Computed values

Sc3Y5Sb8 in R-3m | GGA-PBEsol | heat of formation: -1.1 eV per atom
Zr3Sr4O10 in I4/mmm, -1% uniaxial deformation along [110] | revTPSS | calculated direct band gap: 3.594 eV
Si2S3 in R-3 | rev-vdW-DF2 | calculated direct band gap: 0.751 eV
BaZrP2 in R-3m | GGA-PBEsol | C13: 56.53 GPa | C33: 153.1 GPa | C44: 63.08 GPa | Hill-averaged Poisson ratio: 0.256 | speed of sound (longitudinal, polycrystalline): 5.189 km s⁻¹ | transverse elastic wave velocity in the polycrystal: 2.971 km s⁻¹
NiPt2Fe in P4/mmm, +1.5% biaxial (001) strain at constant perpendicular cell length | PET-OMat-S (machine-learned potential) | strain energy E_s: 7.729 meV/atom | direction-averaged in-plane stress σ_ip (positive for tension): 6.015 GPa
ordered Hf0.2Ti0.8S2 in P-3m1, +1.5% (0001) biaxial strain | r2SCAN+D3(BJ) | out-of-plane strain normal to (0001): -0.678 %
SrAgO2 in Cmmm | MACE-MPA-0 (machine-learned potential) | volume per atom: 16 A^3/atom
SiCl3 in R-3 | rev-vdW-DF2 | onset energy of strong light absorption (abs. coeff. 10/μm): 5.114 eV | optical reflectance for 589 nm light: 8.929 % | n at 589 nm: 1.852 | extinction coefficient k at 589 nm: 0.000 | n at 193 nm: 2.086 | extinction coefficient k at 193 nm: 0.440
GaPt2Sc in P4/mmm | rMS-RPBEl | mean density of states in a window of roughly ±0.2 eV centred on E_F: 0.333 states/eV per atom
KLa2MnO5 in Immm, spins parallel | DFT-LDA | calculated E_g: 0.0 eV
Pt7Cu5 in P3m1, in the unit cell of Cu5Co7 | r²SCAN | calculated E_g: 0.0 eV
ordered YSi0.5Ge0.5 in Amm2 | r2SCAN+SOC | mean density of states in a window of roughly ±0.2 eV centred on E_F: 0.449 states/eV per atom | ⟨v_F⟩: 4.926 10⁵ m/s
SnCuRhTi in F-43m | PET-MAD-S 1.6 (machine-learned potential) (remark: doubtful: the cell is unstable against strain in DFT) | bulk modulus B: 154 GPa
IrRuTaMg in F-43m | rSCAN | volume per atom: 15 A^3/atom
PdCo2FeN in P4/mmm | r²SCAN | unit cell dimension a: 3.769 Å | c-axis lattice parameter: 3.897 Å | D_calc: 8.825 g/cm³ | mean distance to the closest neighbouring atom: 2.053 Å
Al2SeS in P2/m | r²SCAN | heat of formation: -0.9 eV per atom
ZnCu4Hf in F-43m | HSE | calculated E_g: 0.0 eV
KSbI4 in C2/m, +1.5% (100) biaxial strain | evGW0@r2SCAN (remark: doubtful: the k-points may have missed a band edge, or a crossing of bands) | calculated E_g: 2.8 eV
NaCl-type scandium monoselenide | HSE | volume per atom: 20 A^3/atom; vs experimental value: volume 20.09 Å³/atom (diffraction)
AgZnInSe3 in Cm | SOGGA | volume per atom: 25 A^3/atom
Y6GeTe3Se2 in C2/m | PBEsol+SOC | calculated E_g: 0.0 eV
GaY2Sc2N5 in R-3m, in the unit cell of Sc2In2GaN5 | PET-OMat-S (machine-learned potential) | bulk modulus B: 215 GPa
SnZnGePAs in P1 | HSE | calculated E_g: 0.4 eV
HfWS2Se2 in P-3m1 | DFT-LDA | heat of formation: -1.1 eV per atom
ordered Pd4Te0.5Se0.5 in C2, +2% (001) biaxial strain | PET-MAD-S 1.6 (machine-learned potential) | volume per atom: 16 A^3/atom
MnSnCl6 in P312, on the lattice of MgSnCl6 | WC | net spin moment: 0.6 μB per atom
ScY3O6 in R-3, +2.25% biaxial (10-10) strain at constant perpendicular cell length | HSE | mean distance to the closest neighbouring atom: 2.182 Å | minimum first-shell coordination distance d_min of O: 2.131 Å | distance from O to its farthest first-shell neighbor: 2.395 Å
HfZnO3 in R-3 | HSE06+BSE | refractive index at λ = 589 nm from the Bethe–Salpeter equation: 2.159
Co3Fe3Mn in Fmm2, +1.2% uniaxial deformation along [010] | r²SCAN | distance from Co to its farthest first-shell neighbor: 2.498 Å | strain averaged over the two transverse directions: -0.230 %
Ta5Rh in C2/m | GGA-PBEsol | heat of formation: -0.2 eV per atom
AlZnCuSc in F-43m | mBEEF | mean density of states in a window of roughly ±0.2 eV centred on E_F: 0.273 states/eV per atom | ⟨v_F⟩: 8.605 10⁵ m/s
LaAgGe2Al in I-4m2 | BEEF-vdW | heat of formation: -0.4 eV per atom